First-principles data

With MVS, we obtain for NaLuSe$_{2}$ (R$\bar{3}$m, no. 166) (in the unit cell of NaGdSe$_{2}$) a computed smallest direct gap of 3.774 eV.
Calculations on Li$_{7}$TaO$_{6}$ (R3, no. 146) (biaxially strained by -0.5% in the (10$\bar{1}$0) plane) with HSE06 yield a volume of 9.1 Å³/atom.
With r2SCAN, we obtain for TlInTe (C2/m) (on the lattice of TlInSe) a density of states within about 0.2 eV of the Fermi level of 0.263 states/eV per atom.
Calculations on α-cristobalite silicon(IV) oxide (P4$_{1}$2$_{1}$2, no. 92) with r2SCAN yield a volume of 14.4 Å³/atom. Experimentally, it has a volume of 14.35 Å³/atom (diffraction).
With r²SCAN+rVV10, we obtain for PdTeBr (C2/m, no. 12) a mean distance from the Te site to its 3 nearest neighbours of 2.675 Å.
With HSE06, we obtain for Mn3Sn (Fm-3m) (remark: not the ground state) a net magnetic moment of 3.10 μB/atom.
Calculations on IrNbCa$_2$O$_6$ (Fm-3m) with r2SCAN yield a shear modulus (Hill average) of 47.42 GPa, a Young's modulus (Hill average) of 131.9 GPa, an elastic constant C11 of 393.9 GPa, an elastic constant C12 of 103.9 GPa and an elastic constant C44 of 17.18 GPa.
With PET-OMat-S (machine-learned potential), we obtain for Pt3Cu4 (R3m) a volume of 13.7 Å³/atom.